Within GGA-PBEsol, an indium dopant on a zinc site in ZnPtSr (space group P-6m2) (1/8 substitution) is found to have a substitution energy of 0.2 eV. Au<sub>3</sub>Rb<sub>2</sub>CsSb<sub>2</sub> (space group R-3m) was studied in PET-OMat-S (machine-learned potential), where its formation energy equals -0.5 eV/atom. Co2Ag3Al3 (space group Cm) was studied in GGA-PBEsol, where its lattice constant a equals 18.20 Å, its lattice constant b equals 2.869 Å, its lattice constant c equals 4.402 Å, its density equals 7.757 g/cm³, its mean distance to the nearest neighbour equals 2.544 Å and its β of the conventional cell equals 103.3 °. A nitrogen dopant on a carbon site (site 1 of 4) in disilicon carbide (Si<sub>2</sub>C) (space group Cm) (1/12 substitution) was studied in LDA, where its density of states within about 0.4 eV of the Fermi level equals 0.146 states/eV per atom. A neutral vacancy on the indium sublattice in InCa<sub>5</sub>Si<sub>2</sub> (space group Fmmm) (relative to the pure elements, supercell of 32 atoms) was studied in MS-B86bl (remark: doubtful: it includes the strain energy of another functional's geometry), where its formation energy equals 1.3 eV. The (010) surface of IrPTe (space group Pca21) (6.1 Å film) was studied in HSE, where its electron affinity equals 4.0 eV. Within HSE, P substituting for S in NaHS (space group R3m) (1 in 12) is found to have a calculated widest gap near the Fermi level of 2.812 eV, a calculated gap between filled and empty levels of 0.000 eV, a net spin moment of the cell of 1 μB and a largest spin moment on one atom of 0.370 μB. Within r²SCAN, Ga<sub>4</sub>P<sub>2</sub>NSb (space group Cm) is found to have a density of states within about 0.4 eV of the Fermi level of 0.104 states/eV per atom. Within HISS, the (1 0 1) surface of Ga<sub>4</sub>Ti<sub>2</sub>La (space group I4/mmm) (12.7 Å thick film) is found to have a calculated band gap of 0.0 eV. Ge substituting for O (site 8 of 8) in BiTaO4 (space group P-1) (1 in 16) was studied in vdW-DF-cx, where its calculated widest gap near the Fermi level equals 1.159 eV and its calculated gap between filled and empty levels equals 1.159 eV. As measured, undoped BiTaO4 (P-1) has a band gap of 2.77 eV (powder, UV-visible diffuse reflectance). A nickel dopant on a magnesium site in wurtzite-stannite Cu<sub>2</sub>MgSiS<sub>4</sub> (1/4 substitution) was studied in HSE, where its calculated gap between filled and empty levels equals 1.513 eV, its net spin moment of the cell equals 2 μB and its largest spin moment on one atom equals 1.537 μB. A cadmium dopant on an indium site in In<sub>2</sub>RaP<sub>2</sub> (space group P6<sub>3</sub>/mmc) (1/12 substitution) was studied in CAM-B3LYP (remark: doubtful), where its net spin moment of the cell equals 0.500 μB and its largest spin moment on one atom equals 0.122 μB. Ni substituting for Ir in ZrIrP (space group P31m) (1 in 9) was studied in r2SCAN+rVV10 (remark: doubtful: it includes the strain energy of another functional's geometry), where its substitution energy equals 0.1 eV. silver aluminum sulfide (AgAlS<sub>2</sub>) (space group P3m1) was studied in CAM-B3LYP, where its calculated band gap equals 5.7 eV. Experimentally, AgAlS2 (I-42d) has a band gap of 3.13 eV (single crystal, room-temperature gap). Within vdW-DF-cx, a gallium dopant on an aluminum site (next to 10 Al and 3 Co) in Al<sub>5</sub>Co<sub>2</sub> (space group P6<sub>3</sub>/mmc) (1/20 substitution) (remark: doubtful: it includes the strain energy of another functional's geometry) is found to have a substitution energy of 0.2 eV. Within r²SCAN, a chlorine dopant on an oxygen site in a sheet of ZnSr<sub>2</sub>O<sub>2</sub>I<sub>2</sub> (1/8 substitution) is found to have a lattice constant a of 4.226 Å, a height between the outermost atoms of 6.855 Å, a mean distance from the doped site to its 2 nearest neighbours of 2.346 Å and a change in area per atom of 4.929 %.